First-principles data

Task: estimate the r2SCAN+rVV10 result for alpha-Cd3P2 (space group P42/nmc).
Answer: bulk modulus 63 GPa
In experiments on it, the bulk modulus is 64.7 GPa (powder, 295 K, synchrotron X-ray diffraction in a diamond-anvil cell).